Calculated properties

Formula  Space group  Case  Functional  Remark  Result  experiment
CaInAs  P3m1  -  PBEsol  -  mean atomic volume 27 Å³/atom  -
hafnium zirconium aluminum nitride HfZrAlN3  P3m1, trigonal  -  MACE-MPA-0 (machine-learned potential)  -  lowest q = 0 optical phonon frequency ν_opt (minus sign if imaginary) 99.25 cm-1  -
ordered In0.75Sc0.25N  Pm, monoclinic  on the lattice of In3AlN4  GFN1-xTB (tight binding)  -  Voigt–Reuss–Hill shear modulus 27.50 GPa; Young's modulus (Voigt–Reuss–Hill average) 61.49 GPa; Poisson's ratio (Hill) 0.118; longitudinal wave velocity of the polycrystalline aggregate 3.320 km/s; isotropic aggregate VS 2.185 km/s; ΘD (elastic) 282.4 K  -
AsTe  Fm-3m, cubic  -  PBE  without LO-TO splitting  highest optical phonon frequency at Γ 135 cm-1  -
NbWTaAsP2  Cm, monoclinic  -  LDA  -  E_f -0.7 eV/atom  -
barium strontium manganese oxide BaSrMn2O5  Pmc21, orthorhombic  no spin  PBE  -  cell parameter a 3.853 Å; lattice parameter b 5.574 Å; unit-cell parameter c 10.93 Å; calculated density 5.868 g/cm³; average nearest-neighbour interatomic distance 2.067 Å  -
magnesium cadmium zinc oxide MgCd2Zn3O6  C222, orthorhombic  -  PBE  -  computed direct gap Eg,dir 0.545 eV  -
yttrium titanium tin oxide Y4Ti3SnO14  R-3m, rhombohedral  -  r2SCAN  -  computed direct gap Eg,dir 3.540 eV  -
Ta-W compound Ta3W4  R3, rhombohedral  -  EAM (force field)  -  lowest q = 0 optical phonon frequency ν_opt (minus sign if imaginary) 89.11 cm-1  -
thortveitite-type In2Ge2O7  C2/m  +1.2% biaxial strain in the (010) plane  PBE  -  reciprocal of the direction-averaged inverse hole effective mass 1.076 m₀; total energy per atom referenced to zero strain 1.958 meV atom⁻¹; direction-averaged in-plane stress σip (positive for tension) 2.105 GPa  -
Eu2PdSi3  P6/mmm  -  PBE+U  -  E_f -0.7 eV/atom  -
L21 Co2FeGe  -  -  SCAN  -  net magnetization 1.5 μB per atom  saturation moment per atom 1.525 μB (polycrystal, magnetometry)
ruthenium nickel silicide Ru2NiSi6  P-3m1, trigonal  -  LAK  -  D(E) averaged from about 0.2 eV below to about 0.2 eV above EF 0.395 states/eV per atom  -
NbTiN2  P4/mmm  -  SevenNet-0 (machine-learned potential)  -  mean atomic volume 10 Å³/atom  -
tantalum niobium carbide TaNb6C7  R-3m, rhombohedral  +2% uniaxial strain along [11-20]  PBE  -  mean atomic volume 11 Å³/atom  -
KLi2BN2  I4/mmm  +1.5% biaxial strain in the (110) plane, other dimensions held  GW (G₀W₀@PBE)  -  computed direct gap Eg,dir 5.676 eV  -
lithium gold chloride Li5AuCl6  C2/m, monoclinic  -  LDA  -  mean atomic volume 17 Å³/atom  -
magnesium tantalum selenide Mg4Ta2Se9  P-3c1, trigonal  -  SevenNet-0 (machine-learned potential)  -  lowest q = 0 optical phonon frequency ν_opt (minus sign if imaginary) 22.55 cm-1  -
Ni5Ir3Ge2Si6  Pm, monoclinic  -2% biaxial strain in the (001) plane  PET-OMat-S (machine-learned potential)  -  total energy per atom referenced to zero strain 9.113 meV atom⁻¹; direction-averaged in-plane stress σip (positive for tension) -5.479 GPa  -
rocksalt cadmium sulfide  -  -  r2SCAN  -  mean atomic volume 20 Å³/atom  CdS (F-43m): volume 24.81 Å³/atom (diffraction)
Mn2ZnTe3  P-3m1  -  MACE-MPA-0 (machine-learned potential)  -  C44 26.19 GPa  -
alpha-lithium aluminate  -  -1.2% biaxial strain in the (0001) plane  PBEsol  -  static dielectric constant κ 11  -
wurtzite AlSb  P63mc  +2.25% biaxial strain in the (0001) plane, other dimensions held  MS2  -  me* 0.16 m₀  unstrained AlSb (zincblende, F-43m): electron mass 0.39 m_e (X minimum)
ordered Ta0.5Nb0.5P  C2, monoclinic  -  PBE  doubtful: it includes the strain energy of another functional's geometry  E_f -1.0 eV/atom  -